DFT results

According to PBE+U, AgBiMn$_2$O$_6$ [#65] has a total magnetic moment per atom of 0.6 μB/atom.

According to optB88-vdW, IrRhCo$_2$ [#8] (+2% uniaxial strain parallel to [010]) has a total magnetic moment per atom of 0.6 μB/atom.

At the LDA level, PdNi$_7$ [#12] shows a total magnetic moment per atom of 0.6 μB/atom.

According to PBE, V$_7$Ni$_6$B$_8$ [#175] has a total magnetic moment per atom of 0.0 μB/atom.

According to LDA, Fe$_3$AlH [#221] (-0.8% uniaxial strain parallel to [110]) has a total magnetic moment per atom of 1.2 μB/atom.

According to r2SCAN, MgCoGe2O6 [C2/c] has a total magnetic moment per atom of 0.3 μB/atom.

At the r2SCAN level, Na$_2$Mn$_3$SbO$_8$ [#159] shows a total magnetic moment per atom of 0.9 μB/atom.

According to PBEsol, a sheet of NiO (+2.4% uniaxial strain in its plane, at right angles to a shortest lattice vector) has a total magnetic moment per atom of 0.5 μB/atom.

At the PBE level, Mn$_2$SeTe [#187] (biaxially strained by +1% in the (11-20) plane, cell otherwise fixed) shows a total magnetic moment per atom of 0.0 μB/atom.

According to PBEsol, Co$_3$Fe [#12] ((001) biaxial strain, ε = +1.2%) has a total magnetic moment per atom of 1.8 μB/atom.

According to BLYP, TiHI [#194] has a total magnetic moment per atom of 0.7 μB/atom.

According to LDA, a sheet of MnBiSbTe4 has a total magnetic moment per atom of 0.7 μB/atom.

At the r2SCAN level, γ′-Co$_4$N shows a total magnetic moment per atom of 1.3 μB/atom.

According to revTPSS, FeVO$_4$ [#63] (+2.25% [001]/[010] shear strain) (remark: not the ground state) has a total magnetic moment per atom of 0.8 μB/atom.

According to PBE, post-perovskite CaIrO$_3$ (16 GPa) (remark: doubtful) has a total magnetic moment per atom of 0.1 μB/atom. In the lab, CaIrO3 (Cmcm) at ambient pressure shows a saturation moment per atom of 0.008 μB (polycrystal, 5 K, SQUID magnetometry).

At the HSEsol level, La$_2$CoSiO$_6$ [#123] shows a total magnetic moment per atom of 0.1 μB/atom.

At the PBE level, Fe$_3$Ag$_3$Ga$_2$ [#47] (+3.38% [010]/[001] shear strain) shows a total magnetic moment per atom of 0.9 μB/atom.

At the PBE+U level, Sr$_4$Co$_2$O$_7$ [#64] shows a total magnetic moment per atom of 0.3 μB/atom.

At the PBE level, spinel CoRh$_2$O$_4$ shows a total magnetic moment per atom of 0.4 μB/atom.

At the PBEsol level, Fe$_6$CoNi$_5$ [#123] shows a total magnetic moment per atom of 1.7 μB/atom.

At the LDA level, B2 MnNi (remark: not the ground state) shows a total magnetic moment per atom of 0.0 μB/atom.

According to r2SCAN, Ir$_2$CoAl$_3$ [#12] has a total magnetic moment per atom of 0.1 μB/atom.

At the PBEsol level, Hf$_2$Nb$_2$CrN$_5$ [#160] ((0001) biaxial strain, ε = -3%) shows a total magnetic moment per atom of 0.2 μB/atom.

At the LDA level, an atomically thin sheet of CrTe$_2$ (uniaxial Δa/a$_0$ = +0.8%, with a the shortest lattice vector) shows a total magnetic moment per atom of 0.8 μB/atom.